Calculated properties

Formula	Symmetry	Method	Net moment [μB per atom]	lab value
monoclinic Yb2LuTaO6	P2_1/c, no. 14	r2SCAN	0.0	-
monoclinic Ni5Si4	P2_1/m, no. 11	r2SCAN	0.0	-
N2S3O2	C2/c	r2SCAN+rVV10	0.0	-
monoclinic NaSr4GaAs2Te3	C2/c, no. 15	r2SCAN+rVV10	0.0	-
TlCaSn2N2	P-3m1	r2SCAN+rVV10	0.0	-
monoclinic CoRhGe2	P2_1/m, no. 11	r2SCAN	0.0	-
hexagonal LaNi2Zn3	P6/mmm, no. 191	r2SCAN	0.0	-
Be6HgH12	R-3	r2SCAN	0.0	-
tetragonal HfMn2Al5	I4/mmm, no. 139	r2SCAN	0.7	-
CsK7Si8	Pa-3	r2SCAN+rVV10	0.0	-
monoclinic La2CoMnO6	-	HSE06	0.6	saturation moment per atom 0.568 μB (powder, 5 K, vibrating-sample magnetometry at 5 T)
orthorhombic Tl2WO4	Pnma, no. 62	r2SCAN	0.0	-